1. rhombohedral FePd (iron palladium) (#166), -1% biaxial strain in the (10-10) plane: PBE unit-cell edge length a 2.742 Å, lattice parameter c 12.93 Å, D_calc 9.704 g/cm^3, mean nearest-neighbour (NN) spacing 2.667 Å, shortest Fe nearest-neighbour distance 2.667 Å, maximum first-shell bond length around iron 2.742 Å
2. SrCoNiF7 (C2): PBE+U unit-cell edge length a 10.80 Å, lattice parameter b 9.890 Å, lattice parameter c 5.428 Å, conventional unit cell angle β 118.5 degrees
3. rhombohedral Pb3AsPO8 (#160): LDA unit-cell edge length a 5.487 Å, lattice parameter c 20.02 Å, D_calc 8.163 g/cm^3, mean nearest-neighbour (NN) spacing 1.804 Å, shortest O nearest-neighbour distance 1.542 Å, maximum first-shell bond length around oxygen 1.704 Å
4. Sn2Ge3Si3 (Pm), -1.2% biaxial strain in the (001) plane: r2SCAN unit-cell edge length a 7.030 Å, lattice parameter b 4.056 Å, lattice parameter c 7.157 Å, D_calc 4.645 g/cm^3, mean nearest-neighbour (NN) spacing 2.438 Å, shortest Sn nearest-neighbour distance 2.524 Å
5. tetragonal BaPd2Sb2 (#123), +2% biaxial strain in the (001) plane: PBEsol unit-cell edge length a 4.588 Å, lattice parameter c 6.002 Å, D_calc 7.804 g/cm^3, mean nearest-neighbour (NN) spacing 2.898 Å, shortest Sb nearest-neighbour distance 2.725 Å, maximum first-shell bond length around antimony 3.059 Å
6. tetragonal LaSc2S4I (#123): PBEsol unit-cell edge length a 4.778 Å, lattice parameter c 10.44 Å, D_calc 3.373 g/cm^3, mean nearest-neighbour (NN) spacing 2.584 Å, shortest Sc nearest-neighbour distance 2.488 Å, maximum first-shell bond length around scandium 2.795 Å
7. orthorhombic Cd3F2Br2Cl2 (#69): PBEsol unit-cell edge length a 8.465 Å, lattice parameter b 10.57 Å, lattice parameter c 11.29 Å, D_calc 3.985 g/cm^3, mean nearest-neighbour (NN) spacing 2.366 Å, shortest F nearest-neighbour distance 2.116 Å
8. cubic calcium titanium oxide, at 2.5 GPa: PBEsol unit-cell edge length a 3.822 Å, D_calc 4.044 g/cm^3, mean nearest-neighbour (NN) spacing 2.069 Å [experiment: CaTiO3 (cubic perovskite, Pm-3m) at ambient pressure: a = 3.897 Å (high-temperature phase, above about 1400 C); CaTiO3 (perovskite, Pnma) at ambient pressure: density 4 g/cm³ (specific gravity)]
9. monoclinic Hg4Cr2As3I3 (#6), -1.5% biaxial strain in the (100) plane: PBEsol unit-cell edge length a 7.741 Å, lattice parameter b 4.450 Å, lattice parameter c 10.36 Å, D_calc 7.037 g/cm^3, mean nearest-neighbour (NN) spacing 2.568 Å, shortest Hg nearest-neighbour distance 2.511 Å
10. orthorhombic GaB3N2P2 (#38), at 4.5 GPa: PBEsol unit-cell edge length a 3.043 Å, lattice parameter b 6.048 Å, lattice parameter c 8.760 Å, D_calc 3.958 g/cm^3, mean nearest-neighbour (NN) spacing 1.759 Å, shortest N nearest-neighbour distance 1.615 Å
11. Ti3NbCo12 (Cmmm), at 2.5 GPa: PBEsol unit-cell edge length a 7.047 Å, lattice parameter b 9.978 Å, lattice parameter c 4.987 Å, D_calc 8.938 g/cm^3, mean nearest-neighbour (NN) spacing 2.475 Å, shortest Co nearest-neighbour distance 2.473 Å
12. GaN (gallium(III) nitride), +1% biaxial strain in the (0001) plane: PBEsol unit-cell edge length a 3.213 Å, lattice parameter c 5.159 Å, D_calc 6.028 g/cm^3, mean nearest-neighbour (NN) spacing 1.956 Å, shortest Ga nearest-neighbour distance 1.956 Å, maximum first-shell bond length around gallium 1.957 Å [experiment: unstrained GaN (wurtzite, P63mc): a = 3.189, c = 5.186 Å (quoted experimental value), density 6.1 g/cm³ (300 K)]
13. monoclinic ordered Hf0.25Zr0.75N (#12), +0.8% uniaxial strain along [010]: r2SCAN unit-cell edge length a 10.69 Å, lattice parameter b 3.254 Å, lattice parameter c 5.589 Å, D_calc 8.812 g/cm^3, mean nearest-neighbour (NN) spacing 2.260 Å, shortest Zr nearest-neighbour distance 2.290 Å
14. monoclinic HfTaMoC3 (#15), +2% uniaxial strain along [010]: PBE unit-cell edge length a 5.486 Å, lattice parameter b 9.713 Å, lattice parameter c 5.475 Å, D_calc 11.89 g/cm^3, mean nearest-neighbour (NN) spacing 2.227 Å, shortest C nearest-neighbour distance 2.217 Å
15. W2Mo2Se3Te5 (P3m1), -2% uniaxial strain along [0001]: rev-vdW-DF2 unit-cell edge length a 3.450 Å, lattice parameter c 26.87 Å, D_calc 8.601 g/cm^3, mean nearest-neighbour (NN) spacing 2.656 Å, shortest Mo nearest-neighbour distance 2.561 Å, maximum first-shell bond length around molybdenum 2.723 Å
16. orthorhombic TaMo3As4 (#25): PBE unit-cell edge length a 3.365 Å, lattice parameter b 6.776 Å, lattice parameter c 5.852 Å, D_calc 9.562 g/cm^3, mean nearest-neighbour (NN) spacing 2.569 Å
17. orthorhombic Sc3Ta3Al2N2 (#38): PBEsol unit-cell edge length a 8.614 Å, lattice parameter b 3.230 Å, lattice parameter c 11.00 Å, D_calc 8.241 g/cm^3, mean nearest-neighbour (NN) spacing 2.289 Å, shortest N nearest-neighbour distance 2.148 Å
18. InMnNb2O8 (C2/c): PBE+U unit-cell edge length a 9.637 Å, lattice parameter b 11.70 Å, lattice parameter c 5.128 Å, conventional unit cell angle β 91.60 degrees
19. rhombohedral Ta2Ru2Ni3Si8 (#160): PBEsol unit-cell edge length a 3.877 Å, lattice parameter c 50.44 Å, D_calc 7.318 g/cm^3, mean nearest-neighbour (NN) spacing 2.392 Å, shortest Si nearest-neighbour distance 2.321 Å, maximum first-shell bond length around silicon 2.981 Å
20. TiMoSi2 (P21/m), -3.6% uniaxial strain along [001]: PBEsol unit-cell edge length a 4.868 Å, lattice parameter b 4.040 Å, lattice parameter c 5.687 Å, D_calc 5.939 g/cm^3, mean nearest-neighbour (NN) spacing 2.507 Å, shortest Mo nearest-neighbour distance 2.511 Å
21. tetragonal Cr3Mn3Zn2C2 (#99): PBE unit-cell edge length a 3.861 Å, lattice parameter c 7.796 Å, D_calc 6.795 g/cm^3, mean nearest-neighbour (NN) spacing 2.094 Å
22. In2GaAs3 (P3m1), +3% biaxial strain in the (0001) plane: PBEsol unit-cell edge length a 4.331 Å, lattice parameter c 10.15 Å, D_calc 5.278 g/cm^3, mean nearest-neighbour (NN) spacing 2.569 Å, shortest In nearest-neighbour distance 2.632 Å, maximum first-shell bond length around indium 2.646 Å
23. orthorhombic Fe2TiO5 (ferric titanate) (#36): PBE unit-cell edge length a 3.738 Å, lattice parameter b 10.01 Å, lattice parameter c 9.992 Å, D_calc 4.258 g/cm^3, mean nearest-neighbour (NN) spacing 1.928 Å, shortest Ti nearest-neighbour distance 1.890 Å [experiment: Fe2TiO5 (pseudobrookite, Cmcm): density 4.36 g/cm³ (from X-ray cell)]
24. B11 ZrAg (#129): r2SCAN unit-cell edge length a 3.479 Å, lattice parameter c 6.613 Å, D_calc 8.259 g/cm^3, mean nearest-neighbour (NN) spacing 2.908 Å, minimum nearest-neighbour distance for Ag 2.878 Å [experiment: a = 3.47 Å (TiCu type (B11))]